DFT results

ReO3-type uranic oxide by r2SCAN -> mean atomic volume 17.7 A^3/atom; vs observed: volume 17.82 Å³/atom (diffraction)
Ru2O5 (space group C2/c), bands: r2scan, kelvin: 600 by r2SCAN+DMFT on the frontier bands at 600 K, paramagnetic -> calculated electronic gap of the paramagnetic phase from dynamical mean-field theory applied to the frontier bands 0.0 eV
RbAsCl4 (space group P21/c) by r2SCAN+rVV10 -> magnetization M 0.00 μB/atom
trirutile magnesium antimonate by evGW0 from r2SCAN -> evGW0 direct band gap 4.18 eV; vs observed: band gap 4.05 eV (powder, UV-vis diffuse reflectance)
B3 magnesium monosulfide(1 1 0) surface by band alignment in G0W0 (on r2SCAN's bands) -> E_vac − E_VBM at the G0W0 level 8.18 eV, electron affinity from one-shot GW 2.57 eV, Ev(rutile TiO2) − Ev at the G0W0 level 0.00 eV, minimum band offset relative to rutile TiO2 (G0W0) 0.00 eV, G0W0 electron injection barrier from rutile TiO2 at the most stable face 2.22 eV
TiHfN2 (space group P4/mmm) by r2SCAN -> elongation ratio of the Wulff shape 1.05, Wulff shape flatness 1, fractional area of the dominant set of symmetry-equivalent faces on the Wulff polyhedron 67 %, area-weighted mean surface energy from the Wulff construction 1.583 J/m2, 5 nm particle formation energy -1.728 eV atom⁻¹, sphericity of the equilibrium crystal shape 0.81
WNiSi (space group Pnma), (112) surface by the study of adsorption in HSE06+D4 (starting from r2SCAN's structures) -> ΔE_O* (HSE06+D4) -1.544 eV
Al5Ge(1 0 1) surface (space group Cmmm) by PBEsol -> work function Φ 4.18 eV
NbZr2Ge2 (space group P4/mbm) by r2SCAN+rVV10 -> elongation ratio of the Wulff shape 1, Wulff shape flatness 1.01, area-weighted mean surface energy from the Wulff construction 2.25 J/m2, 5 nm particle formation energy -0.539 eV atom⁻¹, sphericity of the equilibrium crystal shape 0.96
Ba2TiSi2O8 (space group P4bm) by r2SCAN -> hole self-trapping energy 0.80 eV, self-trapped hole level depth 2.08 eV
Sc2Ba2Ge2O (space group I4/mmm) by r2SCAN+rVV10 -> ρ 5.10 g/cm3, energy relative to the most stable decomposition products -37 meV/atom, E_coh 4.99 eV atom⁻¹, density of states at the Fermi energy 0.01 per eV per atom
Ni5Ir (space group C2/m) by r2SCAN+rVV10 (remark: 63% if the elements aren't told apart) -> fractional area of the dominant set of symmetry-equivalent faces on the Wulff polyhedron 33 %
NaGeSb (space group P63mc) by r2SCAN -> G 20 GPa, Young's modulus 48 GPa
SnHgAg2TeS3 (space group Cm) by r2SCAN+rVV10 -> formation energy per atom -0.24 eV atom⁻¹
alpha-niobium(IV) oxide (space group I41/a), bromine interstitial defect (Br_{i}) by r2SCAN (remark: with one O atom pushed out of its site) -> lattice volume expansion due to a single bromine interstitial 12.7 Å3
Ti2InN (space group P63/mmc), (10-10) surface by r2SCAN -> energy of fluorine adsorption with the regularized-restored SCAN (r²SCAN) functional -1.939 eV
Sn2Sr5N6(1 1 -2) surface (space group C2/c) by r2SCAN -> surface energy σ 0.72 J/m2
Bi2AuLa (space group P4/nmm) by r2SCAN -> G 22 GPa, Young's modulus 60 GPa
Hg2PdK3(0 1 0) surface (space group Immm) by r2SCAN (remark: perhaps lowered by a distortion) -> surface energy σ 0.13 J/m2
AlB2-type NbB2 (space group P6/mmm), (10-11) surface by r2SCAN -> r2SCAN molecular adsorption energy of H2 -0.34 eV
GdCrO3 (space group Pnma) by r2SCAN+U (remark: the magnetic order is undecided) -> magnetization M 0.00 μB/atom
LiAgSiF6 (space group P-31c) by r2SCAN+rVV10 -> compression modulus 54 GPa
MoAl2 (space group P6222), (11-21) surface by r2SCAN -> work function Φ 4.53 eV
CuMnHfSe4 (space group Imma) by r2SCAN -> ρ 6.56 g/cm3, energy relative to the most stable decomposition products 22 meV/atom, E_coh 4.35 eV atom⁻¹, density of states at the Fermi energy 0.29 per eV per atom